Computed values

Task: estimate the DFT-PBEsol result for zinc-blende InP [F-43m] (at 2 GPa).
Answer: computed smallest direct gap 0.705 eV
Measurements on InP (F-43m) at ambient pressure find a band gap of 1.35 eV (300 K).

Q: What does LAK give for cubic MgZnAl4O8 [F-43m] (remark: doubtful: it includes the strain energy of another functional's geometry)?
A: The energy of formation is -3.13 eV per atom.

Task: estimate the DFT-PBEsol result for rhombohedral CdPbO3 [R-3c] (remark: without LO-TO splitting).
Answer: top optical phonon 537 cm⁻¹

Q: What does SevenNet-0 (machine-learned potential) give for antifluorite Li2Se [Fm-3m] (+1.5% biaxial strain in the (001) plane)?
A: The energy relative to the unstrained cell is 1.746 meV/atom and the mean in-plane stress, positive in tension is 0.990 GPa.

Q: What does DFT-r2SCAN give for NiSi3P4 [I-42m] (+2% biaxial strain in the (001) plane)?
A: The strain normal to the (001) plane is -1.774 %.

Task: estimate the DFT-PBEsol result for hexagonal W2VN3 [P-6m2] (on the lattice of Nb2VN3) (remark: doubtful).
Answer: resistivity at 300 K 23.7 μΩ cm

Task: estimate the DFT-PBE result for Be2C [Fm-3m].
Answer: shear modulus (Hill average) 229.6 GPa, Young's modulus (Hill average) 499.1 GPa, elastic constant C11 569.0 GPa, elastic constant C12 17.66 GPa and elastic constant C44 203.1 GPa
In the lab, it shows a Young's modulus of 314 GPa (antifluorite, 273 K).

Task: estimate the optB88-vdW result for B1 NaCl (+1.5% biaxial strain in the (001) plane, other dimensions held) (remark: without LO-TO splitting).
Answer: top optical phonon 180 cm⁻¹
Measurements on NaCl (Fm-3m) find a highest zone-centre phonon of 164 cm⁻¹ (film, far-infrared transmission).

Q: What does DFT-PBEsol give for beta-KBiS2?
A: The elastic constant C33 is 64.72 GPa, the elastic constant C44 is 26.84 GPa, the Poisson's ratio (Hill average) is 0.255, the longitudinal speed of sound in a polycrystal is 3.918 km/s, the transverse speed of sound in a polycrystal is 2.246 km/s and the elastic Debye temperature is 248.8 K.

Q: What does DFT-PBEsol give for RuO2 [P42/mnm]?
A: The resistivity times mean free path, ρλ (along c) is 11.07 10⁻¹⁶ Ω m².

Task: estimate the rigid-ion Morse (force field) result for rhombohedral BaTiO3 (remark: doubtful).
Answer: volume 12.8 Å³ per atom
Measurements on it find a volume of 12.84 Å³/atom (diffraction).

Task: estimate the GW (G0W0@PBEsol) result for zinc-blende ZnS [F-43m].
Answer: computed smallest direct gap 3.369 eV
Experimentally, ZnS (F-43m) has a band gap of 3.8 eV (cubic, single crystal).

Q: What does DFT-PBEsol give for rock-salt RbI (at 2 GPa) (remark: doubtful)?
A: The mean linear thermal expansion coefficient at 300 K is 20.56 10⁻⁶/K and the mean Grüneisen parameter at 300 K is 1.327.
In experiments on RbI (Fm-3m) at ambient pressure, the Grüneisen parameter is 1.51 (300 K). In experiments on RbI (NaCl type, Fm-3m) at ambient pressure, the linear thermal expansion coefficient is 40.7 10⁻⁶/K.

Task: estimate the PET-OMAD-S (machine-learned potential) result for yellow TlI.
Answer: energy of formation -0.71 eV per atom
Experiment gives it a formation enthalpy of -123.8 kJ/mol (298 K).

Q: What does DFT-PBEsol give for zinc-blende BSb?
A: The lattice constant a is 5.234 Å, the density is 6.142 g/cm³, the mean distance to the nearest neighbour is 2.266 Å and the mean distance from Sb to its 4 nearest neighbours is 2.266 Å.

Task: estimate the DFT-r2SCAN result for orthorhombic TiMo [Cmme].
Answer: density of states within about 0.2 eV of the Fermi level 1.303 states/eV per atom and mean Fermi velocity 3.036 10⁵ m/s

Task: estimate the PET-OMAD-S (machine-learned potential) result for rutile SnO2 (at 6 GPa).
Answer: lowest optical phonon at the zone centre (negative if imaginary) -30.31 cm⁻¹

Q: What does DFT (LDA) give for tetragonal RbAgCl2 [P4/mmm] (remark: doubtful: the cell and its end members may not have kept one structure)?
A: The energy of mixing from RbCl and AgCl in the Fm-3m structure is 181.2 meV/atom.

Task: estimate the DFT-PBEsol result for MgAl2S4 [Fd-3m].
Answer: energy of formation -1.23 eV per atom

Task: estimate the DFT-r2SCAN result for trigonal AuAg2In [P-3m1].
Answer: lowest optical phonon at the zone centre (negative if imaginary) 46.66 cm⁻¹, resistivity from phonons at 300 K (in the basal plane) 7.005 μΩ cm, resistivity from phonons at 300 K (along c) 8.859 μΩ cm, electron-phonon coupling constant λ 0.421 and electrons' mean free path at 300 K 13.31 nm

Task: estimate the DFT-PBEsol result for trigonal ScGaN2 [P3m1].
Answer: lowest optical phonon at the zone centre (negative if imaginary) 94.35 cm⁻¹, mean lattice thermal conductivity at 300 K 51.36 W/(m K), lattice thermal conductivity across the c axis at 300 K 60.70 W/(m K), lattice thermal conductivity along the c axis at 300 K 32.67 W/(m K) and mean lattice thermal conductivity at 300 K with a single isotope of each element 53.44 W/(m K)

Task: estimate the DFT-PBEsol result for full-Heusler TiNi2Sn.
Answer: volume 13.8 Å³ per atom
Measurements on it find a volume of 14.11 Å³/atom (diffraction).

Q: What does WC give for rock-salt CaS [Fm-3m] (-1% uniaxial strain along [001]) (remark: doubtful)?
A: The mean electron mass is 0.40 electron masses.

Q: What does DFT-PBEsol give for tetragonal Na2HgO2 [I4/mmm] (-1.5% biaxial strain in the (001) plane)?
A: The shear modulus (Hill average) is 24.95 GPa, the Young's modulus (Hill average) is 64.69 GPa, the elastic constant C11 is 86.15 GPa, the elastic constant C12 is 25.44 GPa and the elastic constant C13 is 25.50 GPa.

Task: estimate the GW (G0W0@LDA) result for tetragonal YGaN2 [P-4m2].
Answer: computed band gap 1.32 eV

Task: estimate the DFT-PBE result for hexagonal close-packed Na.
Answer: density of states within about 0.2 eV of the Fermi level 0.463 states/eV per atom and mean Fermi velocity 10.64 10⁵ m/s

Q: What does PET-OMAD-S (machine-learned potential) give for hexagonal VNbN2 [P-6m2]?
A: The energy of formation is -1.27 eV per atom.

Q: What does HSEsol give for tetragonal Zn2STe [P-4m2]?
A: The computed smallest direct gap is 1.802 eV.

Q: What does DFT-PBE give for B2 HfRu [Pm-3m]?
A: The volume is 17.1 Å³ per atom.
As measured, HfRu (Pm-3m) has a volume of 16.77 Å³/atom (diffraction).

Q: What does PET-OMat-S (machine-learned potential) give for cubic BAs [F-43m]?
A: The volume is 14.0 Å³ per atom.
Experiment gives it a volume of 13.63 Å³/atom (diffraction).

Task: estimate the DFT-r2SCAN result for orthorhombic ZrSi2 [Fddd].
Answer: computed band gap 0.00 eV
In the lab, ZrSi2 (Cmcm) shows a band gap of 0 eV (metallic, no gap).

Task: estimate the DFT-PBEsol result for trigonal YScAlN3 [P3m1].
Answer: elastic constant C33 428.8 GPa, elastic constant C44 125.0 GPa, Poisson's ratio (Hill average) 0.248, longitudinal speed of sound in a polycrystal 8.571 km/s, transverse speed of sound in a polycrystal 4.960 km/s and elastic Debye temperature 731.5 K